{"formula": "Nb12O29", "sg": "C2/m", "case": "+0.8% biaxial strain in the (100) plane", "experiment": "unstrained Nb12O29 (C2/m): volume 13.96 Å³/atom (diffraction)", "xc": "r²SCAN", "volume [Å³/atom]": 14.2}
{"formula": "rhombohedral LuGaB₂O₆", "sg": "R3̄, no. 148", "case": "biaxial ε_∥ = -1.5%, (0001) plane", "xc": "r²SCAN", "strain normal to the (0001) plane [%]": 1.567}
{"formula": "Cd3Sn2SeTe4", "sg": "Imm2", "xc": "r²SCAN", "calculated band gap [eV]": 0.00}
{"formula": "SiCl4", "sg": "I-43m", "case": "at 1 GPa", "xc": "HSE06+D3", "calculated smallest direct gap [eV]": 7.498, "hole mass (harmonic mean over directions) [m_e]": 1.823}
{"formula": "cubic Ca₆TaSO₇", "sg": "F4̄3m, no. 216", "xc": "r²SCAN", "volume [Å³/atom]": 15.6}
{"formula": "CdBAsO5", "sg": "P3121", "xc": "MACE-MPA-0 (machine-learned potential)", "remark": "without LO-TO splitting", "highest zone-center phonon frequency [cm-1]": 1087}
{"formula": "SnSe", "sg": "P-6m2", "experiment": "SnSe (Pnma): formation enthalpy -91 kJ/mol (298 K, thermochemical tables)", "xc": "MS1", "formation energy [eV/atom]": -0.22}
{"formula": "tetragonal CuGa₂SbSe₂", "sg": "I4̄m2, no. 119", "xc": "EV93", "reflectance at 589 nm [%]": 28.76, "refractive index at 589 nm": 3.208, "extinction coefficient at 589 nm": 0.551, "refractive index at 193 nm": 1.541, "extinction coefficient at 193 nm": 2.266}
{"formula": "Cs2PdF3I", "sg": "Amm2", "xc": "r²SCAN", "remark": "doubtful", "mean electron effective mass [m_e]": 1.39}
{"formula": "monoclinic VHf₂SSe₅", "sg": "Cm, no. 8", "xc": "rev-vdW-DF2", "density of states within about 0.2 eV of the Fermi level [states/eV per atom]": 0.486, "spin polarisation near the Fermi level [%]": 78.98, "largest spin moment on one atom [μB]": 1.157}
{"formula": "rhombohedral SrCu₃", "sg": "R3̄m, no. 166", "xc": "HSE12s", "volume [Å³/atom]": 21.0}
{"formula": "trigonal CoNi", "sg": "P3̄m1, no. 164", "experiment": "Co0.5Ni0.5 (alloy, Fm-3m): saturation moment per atom 1.14 μB", "xc": "PBEsol", "net magnetic moment [μB/atom]": 1.12}
{"formula": "tetragonal Pu₂Rh₂In", "sg": "P4/mbm, no. 127", "case": "uniaxially strained by +2.4% along [100], zero transverse strain", "xc": "PBEsol", "mean distance to the nearest neighbour [Å]": 2.800, "shortest distance from Pu to its first shell of neighbours [Å]": 2.777, "longest distance from Pu to its first shell of neighbours [Å]": 2.966}
{"formula": "cubic potassium hexahydridosilicate", "sg": "Fm3̄m, no. 225", "xc": "BLYP", "formation energy [eV/atom]": -0.18}
{"formula": "LuScCu2O2Se2", "sg": "P4mm", "case": "at 5 GPa", "xc": "PBEsol", "volume [Å³/atom]": 14.2}
{"formula": "orthorhombic iodine(V) fluoride", "sg": "Cmc2₁, no. 36", "xc": "rev-vdW-DF2", "remark": "doubtful", "mean electron effective mass [m_e]": 1.32}
{"formula": "Cl", "sg": "C2/m", "xc": "HSE06+D3", "calculated band gap [eV]": 3.85}
{"formula": "tetragonal Ag₂Bi₂ZrO₄Se₂", "sg": "I4/mmm, no. 139", "case": "biaxial ε_∥ = -0.75%, (001) plane", "xc": "PBEsol", "volume [Å³/atom]": 16.1}
{"formula": "36H-carborundum", "case": "biaxial ε_∥ = -2.25%, (0001) plane", "experiment": "unstrained SiC (3C, F-43m): smallest direct gap 6.0 eV (298 K)", "xc": "LDA", "remark": "doubtful: the cell may not be fully relaxed", "calculated smallest direct gap [eV]": 2.855}
{"formula": "EuI2", "sg": "Pnma", "xc": "PBEsol", "remark": "doubtful", "hole mass (harmonic mean over directions) [m_e]": 5.601}
{"formula": "rhombohedral Nb₂Fe₃Mo", "sg": "R3̄m, no. 166", "xc": "r²SCAN", "density [g/cm³]": 9.132, "mean distance to the nearest neighbour [Å]": 2.528, "lattice constant a [Å]": 4.956, "lattice constant c [Å]": 11.53, "mean distance from the Fe site to its 6 nearest neighbours [Å]": 2.450}
{"formula": "orthorhombic aluminum orthoniobate", "sg": "P2₁2₁2, no. 18", "case": "+1% biaxial strain parallel to (100), zero out-of-plane strain", "xc": "evGW0@r²SCAN", "calculated smallest direct gap [eV]": 4.448}
{"formula": "tetragonal Ti₄NbCo₅", "sg": "P4/mmm, no. 123", "case": "pressurized to 8 GPa", "xc": "PBEsol", "volume [Å³/atom]": 12.3}
{"formula": "tetragonal In₃PAs₂", "sg": "P4/mmm, no. 123", "xc": "HSE06", "density of states within about 0.2 eV of the Fermi level [states/eV per atom]": 0.410}